Simulation summary

With LDA+U, we obtain for orthorhombic SrPbTiSnO6 [Pmmm, orthorhombic] (in the BaSrTiSnO6 lattice) a calculated band gap E_g of 2.48 eV.
Calculations on rhombohedral Mg3Zn2O5 [R-3m, rhombohedral] (ε_[1-100] = -3%, uniaxial) with rigid-ion Morse (force field) yield an E_strained − E_unstrained of 7.351 meV atom⁻¹ and a uniaxial stress (+ tensile, − compressive) of -8.431 GPa.
With WC, we obtain for orthorhombic NbVN2 [Pmm2, orthorhombic] (remark: doubtful: it includes the strain energy of another functional's geometry) a ΔE_f of -1.29 eV atom⁻¹.
With SCAN, we obtain for trigonal TaW3S4Se4 [P3m1, trigonal] a calculated band gap E_g of 0.00 eV.
Calculations on a free-standing 2D crystal of CoCl2 (ΔL/L_0 = +2% along the in-plane direction orthogonal to a shortest lattice vector, other dimensions clamped) with PBE yield a ⟨d_NN⟩ of 2.442 Å, a separation of the outermost nuclei along the surface normal of 2.624 Å, a shortest Cl nearest-neighbour distance of 2.442 Å and a maximum first-shell Cl–neighbour separation r_max of 2.467 Å.
With PBE, we obtain for tetragonal Sr2NiTeO6 [I4/m, tetragonal] (remark: not the ground state) a maximum atom-resolved spin moment of 1.696 Bohr magnetons.
With PBE, we obtain for tetragonal Pb3ZrTi2O9 [P4mm, tetragonal] (uniaxial [110] strain of +3%, laterally clamped) a ⟨d_NN⟩ of 2.042 Å, a shortest O nearest-neighbour distance of 1.734 Å and a maximum first-shell O–neighbour separation r_max of 2.095 Å.
Calculations on tetragonal Ni4FePt3 [I4/mmm, tetragonal] with PW91 yield a total DOS at the Fermi energy of 1.143 states/eV per atom and a maximum atom-resolved spin moment of 3.117 Bohr magnetons.
Calculations on cubic AlGaAs2 [F-43m, cubic] with HSE03 (remark: doubtful: it includes the strain energy of another functional's geometry) yield an energy difference ΔE with respect to the P-4m2 ordered configuration of -0.487 meV atom⁻¹.
With PBE, we obtain for Pb2HfTiO6 [P4mm] a ΔE_f of -2.40 eV atom⁻¹.
With PBEsol, we obtain for triclinic BaPb2As2O8 [P1, triclinic] (-2% isotropic strain within the (010) plane) a reciprocal of the direction-averaged inverse hole effective mass of 1.638 mₑ, an E_strained − E_unstrained of 4.542 meV atom⁻¹ and a mean in-plane normal stress in the tension-positive convention of -2.285 GPa.
With LDA, we obtain for orthorhombic Y2ScInN4 [Pmmm, orthorhombic] an average electron effective mass of 0.19 mₑ.
With PBE+D3(BJ), we obtain for tetragonal InBi [P4/nmm, tetragonal] a bulk modulus B_0 of 41 GPa.
With HSE06@PBE, we obtain for a sheet of WSSe (+2% uniaxial strain along a shortest lattice vector) a calculated lowest direct band-gap energy E_dir of 2.027 eV.
With PBE, we obtain for monoclinic Ca4SnPbO8 [P2/m, monoclinic] (-1% isotropic strain within the (100) plane) an average electron effective mass of 0.43 mₑ.
With PBE+D3(BJ), we obtain for monoclinic HfNbSn2Se8 [Cm, monoclinic] a D_calc of 6.442 g cm⁻³, a ⟨d_NN⟩ of 2.649 Å, a lattice parameter a of 24.57 Å, a lattice parameter b of 3.696 Å, a c of 6.724 Å and a cell angle beta (conventional cell) of 105.6 deg.
With PET-MAD-S 1.6 (machine-learned potential), we obtain for trigonal Cd2SSe [P3m1, trigonal] (P3m1 atomic arrangement with 50% mixed pairs) a relative energy vs. the P3m1 ordering with 25% heteroatomic pairs of 0.381 meV atom⁻¹.
With PBEsol, we obtain for rhombohedral Mg2Zn3O5 [R3m, rhombohedral] (3 GPa) a lattice parameter a of 3.210 Å, a c of 39.02 Å, a D_calc of 4.646 g cm⁻³, a ⟨d_NN⟩ of 1.956 Å, a shortest Zn nearest-neighbour distance of 1.958 Å and a maximum first-shell Zn–neighbour separation r_max of 1.972 Å.
With r²SCAN, we obtain for cubic ScRh3C [Pm-3m, cubic] a calculated band gap E_g of 0.00 eV.
Calculations on rhombohedral Sn2CGe [R3m, rhombohedral] (-1.5% isotropic strain within the (10-10) plane) with PBE yield a mean atomic volume of 22.5 Å^3/atom.
Calculations on cubic YH3 with PBE yield a DOS near E_F (about ±0.2 eV) of 0.080 states/eV per atom.
Experimentally, NbIr3 (Pm-3m) has a volume of 14.75 Å³/atom (diffraction). With PBE, we obtain for cubic NbIr3 [Pm-3m, cubic] a mean atomic volume of 15.1 Å^3/atom.
Calculations on CdSe [Fm-3m] (+2.4% uniaxial strain along [111]) with LDA (VWN) yield an average v_F of 4.401 10⁵ m/s.
Calculations on monoclinic Sc2Nb2AuCu [Cm, monoclinic] (-0.75% isotropic strain within the (001) plane) with PBEsol (remark: doubtful: the average over energy may be far from the value at the Fermi level itself, and can even change the other way) yield a DOS near E_F (about ±0.2 eV) of 0.631 states/eV per atom.
Calculations on trigonal CsLi3S2 [P-3m1, trigonal] (+1% isotropic strain within the (0001) plane) with r²SCAN+SOC yield an average electron effective mass of 0.44 mₑ.
With PBE, we obtain for cubic GaAl3N4 [P-43m, cubic] a mean atomic volume of 11.1 Å^3/atom.
Calculations on rhombohedral Ge2SSe [R-3m, rhombohedral] (4 GPa) with PBE yield a mean atomic volume of 20.0 Å^3/atom.
In the lab, CuNbO3 (C2/m) shows a volume of 13.54 Å³/atom (diffraction). Calculations on rhombohedral CuNbO3 [R3c, rhombohedral] with r²SCAN yield a mean atomic volume of 11.1 Å^3/atom.
Calculations on trigonal SiGe [P-3m1, trigonal] (+1.2% isotropic strain within the (0001) plane) with PBEsol yield a (0001) out-of-plane strain of -0.370 %.
Calculations on KNO2 [Imm2] with MACE-MPA-0+D3(BJ) (machine-learned potential) yield a lowest optical phonon frequency at Γ (imaginary shown as negative) of 98.21 cm⁻¹.
With PBE, we obtain for orthorhombic CuAl2O2S2 [Imma, orthorhombic] (ε_[010] = +1%, uniaxial) a DOS near E_F (about ±0.4 eV) of 0.258 states/eV per atom.
With r²SCAN, we obtain for orthorhombic SrGe6N8 [Imm2, orthorhombic] a reciprocal of the direction-averaged inverse hole effective mass of 1.351 mₑ.